First-principles data

In2BP3O12 in P63/m
functional: RPBE
length of lattice vector a: 8.414 Å
c lattice constant: 7.999 Å
expt.: a = 8.17, c = 7.737 Å (293 K, diffraction)

β-CoAl
functional: OFR2
Co spin moment: 0.00 μ_B

Ag2GeS3 in Cmc2_1
functional: r2SCAN+D3
atomic volume: 21.9 A^3/atom
expt.: volume 22.06 Å³/atom (diffraction)

Heusler Ru2HfSn
functional: DFT (PBEsol)
length of lattice vector a: 6.369 Å

bismite (Bi2O3)
functional: rVV10
atomic volume: 17.1 A^3/atom
expt.: volume 16.47 Å³/atom (diffraction)

La4FeSb2S10 in Pbcm
functional: r2SCAN+D3
formation energy per atom: -1.68 eV/atom

thallium chloride TlCl in Pm-3m
functional: r2SCAN meta-GGA
highest zone-center phonon frequency with LO-TO splitting: 161 cm-1
ωLO(Γ): 161 cm-1
expt.: zone-centre LO phonon 158 cm⁻¹ (infrared reflectivity oscillator fit)

intermetallic Co2FeGa in Fm-3m
functional: revPBE+D3
formation energy per atom: -0.28 eV/atom
expt.: formation enthalpy -103 kJ/mol (give or take 0.027, at 298 K, by direct synthesis calorimetry)

thallium niobium sulfide Tl4Nb2S11 in P-1, on the r2SCAN+rVV10 structure
functional: G0W0 from r2SCAN
calculated min. direct gap: 2.11 eV

cesium lutetium sulfide CsLu7S11 in Cmce
functional: r2SCANh
length of lattice vector a: 15.314 Å
b-axis lattice constant: 13.371 Å
c lattice constant: 18.804 Å
expt.: a = 15.228, b = 13.357, c = 18.777 Å (293 K, diffraction, on the paper's own axes)

alpha-Cs3Sb2Cl9 in P321
functional: optB88-vdW
atomic volume: 32.5 A^3/atom
expt.: volume 33.68 Å³/atom (diffraction)

melilite-type Sr2MgSi2O7
functional: AM05
calculated min. direct gap: 4.95 eV